Compound, Symmetry, System, Functional, Result, measured
orthorhombic SiS₂, -, -2.25% axial strain in the [010] direction, PET-MAD-S 1.6+D3(BJ) (machine-learned potential), volume 24.6 Å³/atom, unstrained SiS2 (Ibam): volume 24.96 Å³/atom (diffraction)
La₃Si₂, "P4/mbm, no. 127", 1 GPa, RPBE, volume 28.4 Å³/atom, -
CdMgS2, R3m, +1% biaxial strain in the (0001) plane, AM05, "energy relative to the unstrained cell 1.474 meV/atom; mean in-plane stress, positive in tension 0.948 GPa", -
IrSn4, Ccce, +1.5% biaxial strain in the (001) plane, revPBE, theoretical band gap 0.00 eV, "unstrained IrSn4 (I41/acd): band gap 0 eV (a metal, no gap)"
Y3Ir2Ga2Sb2, C2/m, +0.5% uniaxial strain along [001], GGA-PBEsol, "density of states within about 0.2 eV of the Fermi level 0.463 states/eV per atom; energy relative to the unstrained cell 0.227 meV/atom; uniaxial stress, positive in tension 0.606 GPa", -
Hf₂ZrMoO₈, "Pmm2, no. 25", -, GGA-PBE, theoretical band gap 0.52 eV, -
Cd4SeSTe2, P2/m, -, MACE-MPA-0 (machine-learned potential), lowest optical phonon at the zone centre (negative if imaginary) -53.47 cm⁻¹, -
B20 PtAl, -, -, LDA, formation energy -1.06 eV/atom, formation enthalpy -1.04 eV/atom (298 K)